According to r²SCAN+rVV10, triclinic ZnAl<sub>2</sub>TeSe<sub>3</sub> (P1) has a u<sub>rms</sub>(Zn) along a at 298 K of 0.115 angstrom, a root-mean-square displacement of zinc atoms along b at 298 K of 0.113 angstrom, an rms thermal displacement of Zn atoms parallel to c at 298 K of 0.115 angstrom, a u<sub>rms</sub>(Al) along a at 298 K of 0.103 angstrom, a root-mean-square displacement of aluminum atoms along b at 298 K of 0.104 angstrom and an rms thermal displacement of Al atoms parallel to c at 298 K of 0.098 angstrom.
According to r²SCAN+rVV10, cubic Ge(110) deposited on cubic AlP(110) has an interface dipole potential step of 0.19 eV.
At the r2SCAN level, triclinic RbLiHg<sub>2</sub>F<sub>8</sub> (P-1) shows an EFG asymmetry parameter η at the Li site of 0.84.
At the r2SCAN level, Sc7Pt2Te2 (Imm2) shows an electric field gradient V<sub>zz</sub> at Pt of 30.2 ×10²¹ V/m² and an EFG asymmetry parameter η at the Pt site of 0.31.
According to r²SCAN + spin-orbit coupling, tetragonal MnPt<sub>15</sub>In<sub>4</sub> (P4/mmm) has a magnetocrystalline anisotropy constant of -0.67 MJ/m³ and a magneto-crystalline anisotropy energy E<sub>MCA</sub> of -1.3 meV per magnetic atom.
At the r2SCAN level, tetragonal CuMg<sub>2</sub>GaSe<sub>4</sub> (I-42m) shows a hole effective mass including the polaron correction of 1.7 m0.
At the HSE06 + spin-orbit coupling level, electrons in the conduction band of orthorhombic Ag<sub>3</sub>VSe<sub>2</sub>S<sub>2</sub> (Cmm2) (remark: The electrons are so heavy that they may hop rather than move in bands, which the calculation assumes) shows a Seebeck coefficient at 900 K and a carrier concentration of 1e+18 cm⁻³ of -849 uV/K, a Seebeck coefficient at 900 K and a carrier concentration of 1e+19 cm⁻³ of -673 uV/K, a Seebeck coefficient at 900 K and a carrier concentration of 1e+20 cm⁻³ of -474 uV/K and a Seebeck coefficient at 900 K and a carrier concentration of 1e+21 cm⁻³ of -275 uV/K.
At the r²SCAN with HSE06 band edges level, Nb<sub>Zr</sub> in baghdadite (Ca<sub>3</sub>ZrSi<sub>2</sub>O<sub>9</sub>) shows a FWHM at room temperature of the luminescence from hole capture by a centre of charge 0 of 0.76 eV.
According to r²SCAN + spin-orbit coupling, monoclinic Ni<sub>2</sub>RhIr<sub>3</sub> (C2/c) has a magnetocrystalline anisotropy constant of 0.20 MJ/m³, a magneto-crystalline anisotropy energy E<sub>MCA</sub> of 0.048 meV per magnetic atom and a spin contribution to the magnetization of 0.12 T.
At the r²SCAN with HSE06 band edges level, Mg<sub>Ga</sub> in trigonal Ag<sub>2</sub>InGaO<sub>4</sub> (P-3m1) (chemical potential limit: equilibrium with host decomposition phases) shows an energy of defect formation with the Fermi level at the gap centre of 0.30 eV.
According to HSE06 + spin-orbit coupling, p-type carriers in tetragonal ScGe<sub>2</sub>TaO<sub>8</sub> (I-4m2) has a highest power factor normalised by the relaxation time at room temperature of 25 ×10¹⁰ W/(m K² s), a highest power factor normalised by the relaxation time at 600 K of 47 ×10¹⁰ W/(m K² s) and a highest power factor normalised by the relaxation time at 900 K of 56 ×10¹⁰ W/(m K² s).
According to r²SCAN + spin-orbit coupling, monoclinic CuFeV<sub>2</sub>O<sub>7</sub> (C2) has a magnetocrystalline anisotropy constant of 0.056 MJ/m³.
At the r²SCAN with HSE06 band edges level, Nb<sub>Hf</sub> in trigonal Hf<sub>2</sub>(CN<sub>2</sub>)N<sub>2</sub> (P-3m1) shows an E(+/0) - E<sub>VBM</sub> of 2.86 eV, an E<sub>CBM</sub> - E(+/0) of 0.68 eV, an E(0/-) - E<sub>VBM</sub> of 3.07 eV, an E<sub>CBM</sub> - E(0/-) of 0.47 eV, an E(-/3-) - E<sub>VBM</sub> of 3.46 eV and an E<sub>CBM</sub> - E(-/3-) of 0.08 eV.
According to r²SCAN+rVV10 shifted to the HSE06 gap, trigonal ordered MoSe<sub>0.5</sub>S<sub>1.5</sub> (P3m1) has an α<sub>direct</sub> at λ = 589 nm of 8.1 per μm.
At the r²SCAN with HSE06 band edges level, La<sub>Ca</sub> in orthorhombic Ca<sub>2</sub>PdO<sub>4</sub> (Pbam) (chemical potential limit: equilibrium with host decomposition phases) (remark: further charges may be stable) shows an energy of formation for net charge +1 with the electron chemical potential at the VBM of -0.65 eV.
At the HSE06 + spin-orbit coupling level, p-type carriers in trigonal LaTiSbO<sub>6</sub> (P312) (remark: The holes are so heavy that they may hop rather than move in bands, which the calculation assumes) shows a Seebeck coefficient at 600 K and a carrier concentration of 1e+18 cm⁻³ of 866 uV/K, a Seebeck coefficient at 600 K and a carrier concentration of 1e+19 cm⁻³ of 667 uV/K, a Seebeck coefficient at 600 K and a carrier concentration of 1e+20 cm⁻³ of 469 uV/K and a Seebeck coefficient at 600 K and a carrier concentration of 1e+21 cm⁻³ of 271 uV/K.
At the G0W0 from HSE06 level, orthorhombic BaV<sub>2</sub>O<sub>5</sub>(SeO<sub>3</sub>) (Pnma) (geometry: r2SCAN) shows a theoretical band gap of 3.8 eV. Experimentally, BaV2O5(SeO3) (Pnma) has a band gap of 2.13 eV (powder, UV-vis diffuse reflectance).
At the r²SCAN with HSE06 band edges level, S on N's site in Ti3O3N2 (Cm) (site 2a at 0.82 0 0.06, in equilibrium with the phases into which the crystal would decompose) (remark: further charges may be stable) shows an energy of formation for net charge +1 with the electron chemical potential at the VBM of -1.00 eV.
According to r2SCAN, orthorhombic HfNbCr (Imma) has a T<sub>N</sub> of 587 K, a mean-field ordering temperature of 1110 K, a paramagnetic Curie–Weiss temperature of -1070 K, a spin wave (SW) bandwidth W<sub>SW</sub> of 447 meV, a maximum magnon velocity of 150 km s⁻¹ and a slowest magnon speed of 83 km s⁻¹.
According to r²SCAN+U, monoclinic CaCuRhO<sub>4</sub> (C2/c) has a magnetization of 0.29 T and a DOS spin polarization at E<sub>F</sub> of -99 %.
According to r²SCAN with HSE06 band edges, La on Ba's site in Ba2LaTaO6 (P21/c) (in the growth that favours it most) (remark: further charges may be stable) has an energy of defect formation with the Fermi level at the gap centre of -0.80 eV.
At the HSE06 level, p-type carriers in delafossite PrCuO<sub>2</sub> shows a Seebeck coefficient at 900 K and a carrier concentration of 1e+18 cm⁻³ of 862 uV/K, a Seebeck coefficient at 900 K and a carrier concentration of 1e+19 cm⁻³ of 664 uV/K, a Seebeck coefficient at 900 K and a carrier concentration of 1e+20 cm⁻³ of 466 uV/K and a Seebeck coefficient at 900 K and a carrier concentration of 1e+21 cm⁻³ of 268 uV/K.
At the r²SCAN + spin-orbit coupling level, TiFe5 (Cmmm) shows a magnetocrystalline anisotropy constant of 0.27 MJ/m³, a magneto-crystalline anisotropy energy E<sub>MCA</sub> of 0.025 meV per magnetic atom, a magnetic anisotropy field H<sub>K</sub> of 0.41 T, a hardness parameter κ of 0.35 and a theoretical (BH)_max of 408 kJ/m³.
According to vdW-DF2, cubic elemental potassium (K) (Im-3m) has a C33 of 4.4 GPa.